First-principles data

* tetragonal K2NaCl3 (space group I4/mmm, #139), -3% biaxial (001) strain at constant perpendicular cell length: HSE06@PBE calculated E_g^dir 6.342 eV
* Sr2ZrSnO6 (space group P4/m), +1% biaxial strain in the (001) plane: PBEsol calculated E_g^dir 3.764 eV
* orthorhombic PbCdSSe (space group Pmm2, #25): PBE (remark: doubtful: it includes the strain energy of another functional's geometry) formation energy from the elements -0.5 eV/atom
* monoclinic Al4SiO8 (space group C2/m, #12), P = 1.5 GPa: CHGNet 0.3.0 (machine-learned potential) volume per atom 10 A^3/atom
* wurtzite GaSb: r2SCAN volume per atom 29 A^3/atom
* rhombohedral SiGe (space group R3m, #160), -3% biaxial (11-20) strain at constant perpendicular cell length: MACE-MPA-0 (machine-learned potential) E_strained − E_unstrained 25.52 meV/atom, avg. in-plane stress (+ = tension) -6.756 GPa
* MnZnF4 (space group I41/a): PET-OMat-S (machine-learned potential) (remark: not the ground state) volume per atom 12 A^3/atom
* rhombohedral Y2Sc2InN5 (space group R3m, #160), +1.5% biaxial (0001) strain at constant perpendicular cell length: PET-OMat-S+D3(BJ) (machine-learned potential) E_strained − E_unstrained 7.766 meV/atom, avg. in-plane stress (+ = tension) 6.259 GPa
* rhombohedral Hf8O13 (space group R-3, #148), +1.6% biaxial (10-10) strain at constant perpendicular cell length: PET-MAD-S 1.6+D3(BJ) (machine-learned potential) E_strained − E_unstrained 8.404 meV/atom, avg. in-plane stress (+ = tension) 5.791 GPa
* CaZn2Pb2 (space group P4/nmm): PBE volume per atom 27 A^3/atom
* MgZnO2 (space group P3m1): PBE static k value 8
* W2SSe3 (space group P3m1): PET-OMat-S (machine-learned potential) (remark: doubtful: it includes the strain energy of another functional's geometry) formation energy from the elements -0.6 eV/atom
* tetragonal Pb2HfSnO6 (space group I4/m, #87), under biaxial strain of +1.6% in the (100) plane: PBEsol volume per atom 14 A^3/atom
* zinc-blende ZnS (space group F-43m, #216), under biaxial strain of +2% in the (111) plane: PBEsol volume per atom 20 A^3/atom [expt.: unstrained ZnS (F-43m): volume = 19.78 Å³/atom (diffraction)]
* rhombohedral GaAlBi2 (space group R3m, #160), at the lattice parameters of GaAlSb2: PBEsol mean nearest-neighbour (NN) spacing 2.654 angstrom, average nearest-neighbor distance at the 4-coordinate Bi site 2.657 angstrom
* monoclinic Zn4S3Se (space group Pm, #6), uniaxial strain ε = +0.75% along [001]: r2SCAN electron effective mass 0.18 m₀